DFT results

Formula, Symmetry, Method, ΔHf [eV per atom], observed
orthorhombic Mn₄RbAsSe₃, No. 63, r2SCAN+rVV10, -0.88, -
trigonal In₂Ca₃Te₄, No. 164, r²SCAN, -1.36, -
monoclinic CrScF₅, No. 15, r²SCAN, -3.57, -
orthorhombic OsNaK₂O₆, No. 42, HSE, -1.19, -
NaF, P63/mmc, r²SCAN, -2.91, "NaF (villiaumite, Fm-3m): formation enthalpy = -573.6 kJ/mol (298 K)"
orthorhombic CaP₂O₃N₂, No. 26, GGA-PBE, -1.77, -
Ag3Sb, I4/mmm, r²SCAN, 0.06, "Ag3Sb (Pmm2): formation enthalpy = 0.841 kJ/mol (298.15 K, solid-state galvanic cell)"
monoclinic Ag₂P₂O₇, No. 12, r²SCAN, -1.56, -
monoclinic Zn₃Cs₂S₄, No. 15, HSE, -1.07, -
orthorhombic Pd₃Cs₂S₄, No. 69, GGA-PBE, -0.78, -
rhombohedral Fe₅CuO₈, No. 166, r2SCAN+U, -1.52, -
MgCO3, Pnma, r²SCAN, -2.17, MgCO3 (R-3c): formation enthalpy = -1096 kJ/mol (298 K)